First-principles data

crystal & symmetry & case & theory & volume per atom [Å^3/atom] & measured \\
\hline
Co3Fe & Pm-3m & - & PBEsol & 10.6 & - \\
LaLuAl2O6 & Pmma, orthorhombic & (010) plane strained biaxially by -1.2% & PBE & 10.5 & - \\
Nd2V2O7 & Fd-3m, cubic & - & PET-OMat-S (machine-learned potential) & 12.6 & - \\
PbZrO3 (lead zirconium oxide) & Pm-3m, cubic & external pressure of 6 GPa & PET-OMat-S (machine-learned potential) & 14.2 & PbZrO3 (Pbam) at ambient pressure: volume = 14.25 Å³/atom (300 K, diffraction) \\
4H-tin(IV) sulfide & P6_3mc, hexagonal & - & PBE+D3(BJ) & 22.6 & - \\
Al3InN4 & P-43m & P-42m order & r2SCAN & 11.6 & - \\
Ni3Sn2Bi2 & C2/m, monoclinic & (001) plane strained biaxially by +1.5% & WC & 19.5 & - \\
In5PAs4 & I-4m2 & - & optB86b-vdW & 28.4 & - \\